DFT results

clean (110) surface of molybdenum, surface Mo atom (bonded to 10 Mo, and to 2 C of the adsorbate; 0.1 Å above the adsorbate-free surface's top heavy atom) beside reacted tricarbonyl(2,3-dimethylbutadiene)ruthenium (split into C8H10O2Ru (on Mo) and CO (on Mo)), coverage 0.89 per nm² by r²SCAN+rVV10 (remark: other products may be lower) -> smallest bonded Mo–Mo distance 2.65 angstrom, upper end of the Mo–Mo bond-length range 3.42 angstrom, shortest Mo–C bond length to the adsorbate 1.98 angstrom, largest Mo(surface)–C(adsorbate) bond distance 2.11 angstrom
amorphous SiO₂ film surface with an areal OH density of 4.1/nm², reaction O-[C3H9Si]* + Hf(NO3)4 → O-Hf(NO3)3* + [C3H9Si]NO3 at a full inhibitor layer of (dimethylamino)trimethylsilane (bound by SiMe3(NMe2) + H* → SiC3H9* + C2H7N; 2.8 per nm²), 1.45 nm² cell by ωB97M-V//r²SCAN+rVV10 (remark: not checked against measurements; one patch of a glass that a learned potential made; the slab has a lower form) -> E_TS − E(separated reactants) 0.97 eV, surface reaction barrier starting from the adsorbed state 1.76 eV, reaction energy to the adsorbed products, relative to the separated reactants 0.22 eV, reaction energy to the fully separated products, referenced to the separated reactants 0.08 eV
OH adsorbed on the (010) surface of NiSi with mixed Ni/Si termination (lattice parameters b < a < c) by RPBE//rev-vdW-DF2 (remark: the same calculation in rev-vdW-DF2 missed its lab check) -> formation energy (reference species: H₂O(g), H₂(g)) -0.84 eV
amorphous Ga-Zn oxide (Ga:Zn = 1:2), Zn atom (with a share of the trapped electrons; neighbours O at 2.08, 2.10, 2.14 and 2.20 Å; nearest metal Zn at 2.52 Å; 4.44 Å from the defect) at interstitial H (charge -1; as a hydroxyl; nearest metals Ga at 2.4 Å, Zn at 2.5 Å, Zn at 2.5 Å, Zn at 2.6 Å and Zn at 3.0 Å) by r²SCAN ΔSCF (remark: not checked against measurements; a learned potential made the glass; it may ionize in a larger cell; metals trap two of the electrons, and in HSE06 such forms are almost never as stable as charge +1; without the cell's charged background, about 0.2 eV higher per unit of positive charge) -> Zn 2p XPS binding energy shift vs. the mean over Zn atoms in the defect-free film -0.43 eV
gaseous Ir(CO)(PF3), name: carbonyl(trifluorophosphine)iridium by binary-encounter-Bethe (BEB) theory on Hartree-Fock orbitals with an ωB97M-V threshold (remark: not checked against measurements; Hartree-Fock's electronic state may differ from DFT's) -> maximum of the total ionization cross section σ_ion(E) for electron collisions 13.4 Å², peak position of the electron-impact ionization cross section 92 eV
bare monoclinic HfO2(-111), etch step CCl4(g) → CCl3 (near the surface, with no covalent bond to it) + Cl (on 1 Hf), where the CCl3 is held as a cation (CCl4 breaking its C-Cl bond), 1.31 nm² cell by r²SCAN+rVV10 (remark: the saddle may be that of another motion) -> Bader charge of the reacting Hf at the TS 2.68 e, Bader charge of the reacting O at the TS -1.36 e, Bader charge of the reacting C at the TS 0.47 e, Bader charge of the reacting Cl at the TS -0.71 e
gaseous tmeda, name: tetramethylethylenediamine by B2GP-PLYP-D3(BJ)//ωB97X-D3(BJ) -> IE_v 7.90 eV, adiabatic ionization energy 6.96 eV
gaseous CHClI, name: chloroiodomethyl radical by ωB97M-V//ωB97X-D3(BJ) (remark: not checked against measurements) -> IE_v 8.13 eV, vertical electron affinity 0.68 eV, adiabatic electron affinity 1.66 eV, anion vertical electron detachment energy (VEDE) 2.68 eV
amorphous InGaZnO4 of low density (5.24 g/cm³), O atom (bonded to 1 In, 1 Ga and 2 Zn; 3.78 Å from the defect) at interstitial H (charge -1; as a hydroxyl; nearest metals Ga at 2.3 Å, Zn at 2.6 Å, Ga at 2.7 Å, Ga at 3.0 Å and In at 3.6 Å) by DFT (r2SCAN) (remark: such values missed their lab check; a learned potential made the glass; metals trap two of the electrons, and in HSE06 such forms are almost never as stable as charge +1) -> C_Q(¹⁷O) 2.94 MHz, electric field gradient asymmetry parameter 0.18
Al(CH3)I2 adsorbed on Cu(111) by optB88-vdW//rev-vdW-DF2 (remark: the same calculation in rev-vdW-DF2 missed its lab check on binding energies) -> harmonic Gibbs free energy of adsorption at 10 Pa and 200 °C -0.87 eV, harmonic Gibbs free energy of adsorption at 10 Pa and 300 °C -0.61 eV, harmonic Gibbs free energy of adsorption at 10 Pa and 400 °C -0.35 eV
gas-phase electron-impact dissociative ionization e + MoO₂F₂ → MoO₂F⁺ + F + 2e by ωB97M-V//ωB97X-D3(BJ) (remark: not checked against measurements) -> thermodynamic threshold (T = 0 K) 15.19 eV
O vacancy near the amorphous HfO₂/amorphous Al₂O₃ interface, 3.1 Å into the amorphous Al2O3 from interface 2, at a site bonded to 3 Al by hybrid DFT (HSE06) (remark: one site in one model; the defect moves or rebonds away from this site; not converged with the cell's size; a lower structure may be missing; this method missed its lab check; includes rebonding) -> mass-weighted displacement ΔQ between charge states +2 and 0 12.3 amu^½ Å
Ni atom inserted into amorphous CaMgSi₂O₆, mean over cells' lowest sites by DFT (r2SCAN) (remark: not checked against measurements; a learned potential made the glass) -> (2+/+) level relative to the valence band maximum 2.25 eV, (+/0) level relative to the valence band maximum 3.19 eV, (0/-) level relative to the valence band maximum 3.92 eV
alpha-Al₂O₃ (space group R-3c), chromium incorporated on the aluminum sublattice, charge 0, spin 3/2, about C3 symmetry, nucleus: Al with 6 O at 1.84 to 1.98 Å, 3.26 Å from the atom with the most spin, mean of 3 alike by hybrid DFT (HSE06) (remark: the isotropic part lacks core polarization) -> ²⁷Al Fermi contact coupling A_iso 2.85 MHz, axial part b of the aluminum-27 hyperfine interaction (A∥ = A_iso + 2b) 0.69 MHz
vapor-phase RuF₂(CO)₄ splitting into neutral RuF₂(CO)₃ and CO fragments by ωB97M-V//ωB97X-D3(BJ) (remark: not checked against measurements) -> bond dissociation energy at 0 K 1.01 eV
Si(110), with one H on each top Si atom, recoil ejection of SiH from the surface, kick along the outward normal to the group SiH as a whole, which has 3 Si-Si bonds to the surface and whose Si lies 1.22 Å below the highest atom, 1.25 nm² cell at 0 K by DFT (r2SCAN) (remark: this method missed its lab check on differences between elements' cohesive energies) -> energy required to fully detach neutral SiH without re-optimisation of either fragment 7.30 eV
atomic O adsorbed on bare TiN(111), ending in Ti, coverage 1.08 per nm² by rev-vdW-DF2 (remark: the same calculation in r2SCAN+rVV10 missed its lab check) -> adsorption energy (negative if bound) -8.75 eV, adsorption energy E_ads, with ½ E(O₂) as the adsorbate reference -5.67 eV
HCOOH adsorbed on bare rutile TiO2(110), coverage 0.87 per nm², reacted: split into CHO2 (on Ti) and H (on O), 1 O-H bond opened by ωB97M-V//r²SCAN+rVV10 (remark: depends on the slab's thickness; other products may be lower) -> energy of reactive adsorption from the gas phase, negative for exothermic adsorption -2.27 eV
amorphous Ta₂O₅ film surface with an areal OH density of 4.7/nm², reaction [C2H5O]* + HfCl4 → Cl* + [C2H5O]HfCl3 at a full inhibitor layer of ethanol (bound by EtOH + OH* → C2H5O* + H2O; 4.7 per nm²), 1.27 nm² cell by rev-vdW-DF2//r²SCAN+rVV10 (remark: not checked against measurements; one patch of a glass that a learned potential made; the slab has a lower form) -> reaction energy to the fully separated products, referenced to the separated reactants 0.01 eV
Al₃Sc (space group Pm-3m), free-standing 1.89 nm thick (111) film, 8 atomic layers, with 3.5 O atoms/nm² adsorbed in an ordered layer on the top face, 300 K, current along [10-1] by DFT (r2SCAN) (remark: not checked against measurements) -> width-normalised Sharvin conductance G_Sh/W 7.88 G₀/nm, ballistic conductance per unit cross-sectional area 0.323 ×10¹⁵ S/m², ballistic conductance per area normalized to the bulk value 0.566, conductivity relative to bulk at the same constant relaxation time 0.302, ballistic conductance ratio G/G_clean (same crystallographic direction) 0.839
Ti₂AlN (space group P6₃/mmc), cobalt incorporated on the titanium sublattice by optB86b-vdW on r²SCAN geometries (remark: not checked against measurements) -> dissolution energy of Co with elemental bulk Co and Ti as reference states 2.60 eV
gas-phase reaction Al(OtBu)3 + HF → AlF(OtBu)2 + tBuOH by r²SCAN-D4//PBE0-D3(BJ) (remark: not checked against measurements) -> heat of reaction at 298 K (ΔH, negative if exothermic) -43.5 kJ mol⁻¹
bare tungsten(110), Mo(C6H6)2 adsorbed on a full inhibitor layer of butanethiol (bound by BuSH → C4H9* + S* + ½ H2; 2.7 per nm²), 1.48 nm² cell by transition-state theory on rev-vdW-DF2//r²SCAN+rVV10 (remark: not checked against measurements; a structure isn't fully relaxed; with estimated vibrations) -> Arrhenius activation energy of molecular desorption at 250 °C 0.57 eV, log10 of the molecular desorption rate constant in s⁻¹ at 150 °C 9.7, log10 of the molecular desorption rate constant in s⁻¹ at 250 °C 11.0, log10 of the molecular desorption rate constant in s⁻¹ at 350 °C 11.8
epsilon-Cu3Sn (space group Pmmn), with the a axis shorter than b by DFT (r2SCAN) -> unit-cell parameter a 4.2833 angstrom, unit cell dimension b 5.4686 angstrom, lattice constant c 4.7876 angstrom [measured: a = 4.32, b = 5.49, c = 4.74 Å (diffraction, on the paper's own axes)]